Co₃Fe₃Pt₂ in No. 47 by EAM (force field) => bulk modulus 177 GPa
Mn2SbCd in P-6m2 by DFT-PBEsol => density of states within about 0.2 eV of the Fermi level 0.891 states/eV per atom, mean Fermi velocity 3.145 10⁵ m/s, spin polarisation near the Fermi level -41.52 %, largest spin moment on one atom 3.513 μB
SiO2 in Fd-3m, +2.4% uniaxial strain along [001], other dimensions held by DFT-PBE => mean electron mass 0.57 m_e; vs measured: SiO2 (amorphous): electron mass 0.5 m_e (film, tunnelling effective mass, thermally grown thin oxide, Fowler-Nordheim tunnelling)
lithium calcium germanate (Li₂CaGeO₄) in No. 121 by rigid-ion Morse (force field) => volume 11.0 Å³/atom; vs measured: volume 10.89 Å³/atom (diffraction)
Al₂NP in No. 164 by DFT-r2SCAN (remark: doubtful) => energy of formation -0.33 eV/atom
InBN2 in P-62m by r2SCAN+rVV10 => mean electron mass 0.28 m_e
nickel monosilicide (NiSi) in No. 59, -0.75% axial strain in the [100] direction by DFT-PBEsol (remark: without LO-TO splitting) => top optical phonon 415 cm-1; vs measured: NiSi (Pnma): highest zone-centre phonon 398 cm⁻¹ (film, Raman scattering at room temperature)
rhombohedral indium sesquioxide, (0001) in-plane biaxial strain of +2% by HSE06@PBE => calculated band gap 2.46 eV; vs measured: unstrained In2O3 (corundum (α), R-3c): optical gap 3.7 eV
Ga₃NSb₂ in No. 156 by DFT (LDA) => density of states within about 0.2 eV of the Fermi level 0.245 states/eV per atom
SrPbHfTiO6 in Pmm2, -2.4% uniaxial strain along [100] by PET-MAD-S 1.6 (machine-learned potential) => energy relative to the unstrained cell 5.527 meV/atom, uniaxial stress, positive in tension -5.500 GPa
matlockite-type BaBrF in No. 129 by PBEsol+D3 => hole mass (harmonic mean over directions) 1.035 m_e
Li2BiAsF12 in P-1, +0.5% uniaxial strain along [001] by HSE06@PBE => calculated band gap 4.91 eV